{"compound": "Nb5CuAl4", "space_group": "P4/mmm", "system": "+0.8% biaxial strain in the (110) plane", "method": "PET-OMat-S (machine-learned potential)", "cell volume per atom [A^3/atom]": 16.6}
{"compound": "Cr2MnO8Ta", "space_group": "No. 8", "method": "HSE", "highest spin moment of any atom [μB]": 2.735}
{"compound": "Al2Mn7", "space_group": "No. 164", "method": "GGA-PBEsol", "remark": "doubtful", "cell volume per atom [A^3/atom]": 11.1}
{"compound": "TiNiSi2", "space_group": "Cmcm", "method": "GGA-PBEsol", "Debye temperature derived from elastic moduli [K]": 545.2}
{"compound": "ordered MoTe1.75Se0.25", "space_group": "No. 8", "system": "(100) in-plane biaxial strain of -3.6%", "method": "HSE06@PBE", "computed lowest direct band-gap energy E_dir [eV]": 1.149}
{"compound": "wolframite-type O4ScTa", "system": "ε_[010] = +2.4%, uniaxial", "method": "TM", "remark": "doubtful", "directionally averaged hole effective mass (harmonic mean) [m_0]": 1.767}
{"compound": "PtCu4Ni2", "space_group": "P-1", "method": "r²SCAN", "lattice parameter along the a axis [Å]": 4.410, "b-axis lattice constant [Å]": 4.422, "length of lattice vector c [Å]": 4.425, "calculated density [g/cc]": 11.44, "mean NN distance [Å]": 2.498}
{"compound": "FeAl", "space_group": "Pm-3m", "system": "+2% uniaxial strain along [110]", "method": "HSE", "computed band gap [eV]": 0.00, "observed": "unstrained FeAl (Pm-3m): band gap = 0 eV (metallic, no gap)"}
{"compound": "Co3Pu", "space_group": "No. 166", "system": "+1.5% (0001) biaxial strain, out-of-plane dimension fixed", "method": "GGA-PBEsol", "remark": "doubtful", "net magnetic moment μ [μ_B/atom]": 0.40}
{"compound": "Bi2Sb4SeTe8", "space_group": "Cm", "method": "HSE06+D3", "cell volume per atom [A^3/atom]": 32.5}
{"compound": "D022 NbPd3", "method": "TM", "density of states within about 0.2 eV of the Fermi energy [states/eV per atom]": 0.467, "⟨vF⟩ [10⁵ m/s]": 4.547}
{"compound": "Cu3In", "space_group": "Fm-3m", "method": "r²SCAN+SOC", "density of states within about 0.2 eV of the Fermi energy [states/eV per atom]": 0.258, "⟨vF⟩ [10⁵ m/s]": 12.79}
{"compound": "CoPt2", "space_group": "No. 139", "system": "(001) in-plane biaxial strain of +2%", "method": "MACE-MPA-0 (machine-learned potential)", "cell volume per atom [A^3/atom]": 14.5}
{"compound": "C5H13N3O3", "space_group": "P-1", "system": "+1% biaxial strain in the (001) plane", "method": "HSE06+D3(BJ)", "computed lowest direct band-gap energy E_dir [eV]": 5.774, "strain-induced change in total energy [meV atom⁻¹]": 0.199, "⟨σ∥⟩ (tension positive) [GPa]": 0.427}
{"compound": "FePd3Pt4", "space_group": "No. 139", "method": "GGA-PBEsol", "net magnetic moment μ [μ_B/atom]": 0.65}
{"compound": "CrNbPt14", "space_group": "No. 2", "method": "HSE12s", "net magnetic moment μ [μ_B/atom]": 0.12}
{"compound": "C5FeO5", "space_group": "C2/c", "method": "M06-SX", "computed band gap [eV]": 5.27}
{"compound": "C4Cl3CoGeO4", "space_group": "No. 146", "system": "under 1.5 GPa pressure", "method": "rVV10", "remark": "doubtful", "directionally averaged hole effective mass (harmonic mean) [m_0]": 5.995}
{"compound": "C3Se8", "space_group": "P-1", "system": "at 2 GPa", "method": "r²SCAN+D3(BJ)", "computed band gap [eV]": 1.02}
{"compound": "GaSn2Ti3Zr3", "space_group": "No. 189", "method": "GGA-PBEsol", "single-crystal elastic constant C33 [GPa]": 156.4, "single-crystal elastic constant C44 [GPa]": 88.74, "Voigt-Reuss-Hill Poisson ratio ν_VRH": 0.266, "longitudinal wave velocity of the polycrystalline aggregate [km s⁻¹]": 5.565, "aggregate shear-wave velocity VS [km s⁻¹]": 3.142, "Debye temperature derived from elastic moduli [K]": 386.1}
{"compound": "Al4BaPbSe4Te4", "space_group": "No. 21", "method": "PET-MAD-S 1.6 (machine-learned potential)", "wavenumber of the lowest-lying optical phonon at the Brillouin zone centre (negative if imaginary) [cm⁻¹]": -42.59}
{"compound": "C14H18Br2N2Pd", "space_group": "No. 2", "system": "under 6 GPa pressure", "method": "rVV10", "remark": "doubtful", "directionally averaged hole effective mass (harmonic mean) [m_0]": 3.717}
{"compound": "CoPdNi", "space_group": "Imm2", "system": "+0.8% biaxial strain in the (001) plane", "method": "GGA-PBEsol", "cell volume per atom [A^3/atom]": 12.0}
{"compound": "F5MnNaRb", "space_group": "No. 47", "method": "HSE", "highest spin moment of any atom [μB]": 3.763}
{"compound": "L21 AlMn2V", "method": "GGA-PBEsol", "remark": "doubtful", "density of states within about 0.2 eV of the Fermi energy [states/eV per atom]": 0.728, "⟨vF⟩ [10⁵ m/s]": 2.188, "spin polarization ratio near the Fermi energy [%]": -91.37, "highest spin moment of any atom [μB]": 1.305, "observed": "ordered moment = 1.5 μB (for Mn, give or take 0.3, by neutron diffraction)"}
{"compound": "AsNi2PdTe", "space_group": "No. 11", "method": "SevenNet-0 (machine-learned potential)", "G_VRH [GPa]": 14.57, "isotropic Young's modulus in the Voigt–Reuss–Hill (VRH) scheme [GPa]": 41.10, "Voigt-Reuss-Hill Poisson ratio ν_VRH": 0.410, "longitudinal wave velocity of the polycrystalline aggregate [km s⁻¹]": 3.433, "aggregate shear-wave velocity VS [km s⁻¹]": 1.338, "Debye temperature derived from elastic moduli [K]": 174.3}
{"compound": "O4SrTi2", "space_group": "No. 63", "method": "PET-OMat-S (machine-learned potential)", "cell volume per atom [A^3/atom]": 11.6}
{"compound": "CoCu3", "space_group": "No. 129", "method": "BEEF-vdW", "density of states within about 0.2 eV of the Fermi energy [states/eV per atom]": 0.542, "spin polarization ratio near the Fermi energy [%]": -44.52}
{"compound": "Mo4NbW2", "space_group": "No. 12", "system": "under 4 GPa pressure", "method": "DFT-LDA", "density of states within about 0.2 eV of the Fermi energy [states/eV per atom]": 0.496}
{"compound": "CH3Cl3Sn", "space_group": "No. 62", "method": "HSE06+D3(BJ)", "computed lowest direct band-gap energy E_dir [eV]": 5.160}
{"compound": "As3Ga2K2", "space_group": "No. 14", "system": "ε_[100] = +1.5%, uniaxial", "method": "PET-OMAD-S (machine-learned potential)", "strain-induced change in total energy [meV atom⁻¹]": 1.036, "uniaxial stress (tension positive) [GPa]": 0.852}
{"compound": "Mn2V3Pt2Ni3", "space_group": "P4/mmm", "method": "PET-OMat-S (machine-learned potential)", "compression modulus [GPa]": 182}